DFT results

According to DFT (r2SCAN), the Ti-Au compound TiAu4 (space group I4/m) (+1% biaxial strain in the (001) plane) has a length of lattice vector a of 6.599 angstrom, a cell length c of 3.909 angstrom, a calculated density of 16.30 g/cm^3, an average distance from each atom to its closest neighbor of 2.802 angstrom, a minimum distance from Au to its nearest neighbors of 2.794 angstrom and a distance from gold to the furthest atom in its first coordination sphere of 3.068 angstrom. In experiments on unstrained TiAu4 (NiMo4 type, I4/m), a = 6.485 Å.

At the DFT (PBEsol) level, Pt3Ni4Cu (space group I4/mmm) (at 10 GPa) shows a length of lattice vector a of 3.696 angstrom, a cell length c of 13.95 angstrom, a calculated density of 15.40 g/cm^3, an average distance from each atom to its closest neighbor of 2.526 angstrom, a minimum distance from Cu to its nearest neighbors of 2.514 angstrom and a distance from copper to the furthest atom in its first coordination sphere of 2.613 angstrom.

At the r2SCAN+rVV10 level, HgCN2 (space group P21/c) (at 4 GPa) shows a length of lattice vector a of 5.505 angstrom, a unit cell dimension b of 7.042 angstrom, a cell length c of 6.276 angstrom, a calculated density of 7.316 g/cm^3, an average distance from each atom to its closest neighbor of 1.436 angstrom and a minimum distance from Hg to its nearest neighbors of 2.090 angstrom. In the lab, HgCN2 (P21/c) shows a = 5.552 Å (diffraction by Liu et al., on the paper's own axes).

At the DFT (r2SCAN) level, molybdenum cobalt silicide (MoCo3Si4) (space group R3) (-0.5% biaxial strain in the (0001) plane) shows a length of lattice vector a of 6.344 angstrom, a cell length c of 8.048 angstrom, a calculated density of 6.839 g/cm^3, an average distance from each atom to its closest neighbor of 2.305 angstrom, a minimum distance from Co to its nearest neighbors of 2.288 angstrom and a distance from cobalt to the furthest atom in its first coordination sphere of 2.872 angstrom.